hcp yttrium(III) hydride [P63cm] by QSGW => computed bandgap energy 1.46 eV; vs expt.: YH3 (P63cm): optical gap = 2.66 eV (at room temperature, by optical transmission, on an epitaxial film)
tetragonal KVO2 [I-42d] by PBEsol => volume 15.2 Å³ per atom